1. GeHfO8SiSn [Cmmm, #65], (2+2) SL: PBE0 computed electronic band gap 4.59 eV
2. AsLaRh [I41md, #109]: r²SCAN mean atomic volume 22.0 Å³ per atom; vs experiment: volume = 21.84 Å³/atom (diffraction)
3. Fe3Ge2Mn3 [P-6m2, #187]: PBEsol density of states within about 0.4 eV of the Fermi energy 0.996 states/eV per atom, spin polarization near the Fermi level 6.27 %, maximum site-projected spin moment 1.663 μ_B
4. HfGeZr2O8 [P1], 1 + 1 superlattice: PBE volumetric mass density 6.751 g/cc, mean nearest-neighbour distance 1.964 Å, length of lattice vector a 5.068 Å, lattice parameter b 5.111 Å, lattice constant c 5.389 Å, average distance from Hf to its 7 nearest neighbors 2.192 Å
5. GePt2SiTi2 [P-4m2, #115]: BLYP (remark: doubtful: it includes the strain energy of another functional's geometry) ΔH_f -0.89 eV per atom
6. WSTe, sheet, two layers, turned 180°, S over Te: LDA (remark: doubtful) EA 3.33 eV
7. Ga2SSe, 2D sheet, bilayer, 0° twist, S atop Ga: PBE+D3+SOC computed direct gap E_g,dir 1.746 eV
8. BiSSbTe2, 2D sheet, 2L, θ = 180°, Te atop Te: HSE06 (remark: doubtful) ionisation energy 5.16 eV
9. AgBaBi [P63/mmc, #194]: PBE+rVV10L mean atomic volume 33.1 Å³ per atom; vs experiment: volume = 32.39 Å³/atom (diffraction)
10. HfSi4Ti2Zr [Pm, #6], (1+1) SL: r²SCAN density of states within about 0.4 eV of the Fermi energy 0.339 states/eV per atom
11. bismuth telluride (Bi2Te3), 2D sheet, bilayer, 180° twist, Te above subsurface Te: HSEsol (remark: doubtful) ionisation energy 5.31 eV
12. bcc vanadium: r²SCAN computed electronic band gap 0.00 eV; vs experiment: band gap = 0 eV (a metal, no gap)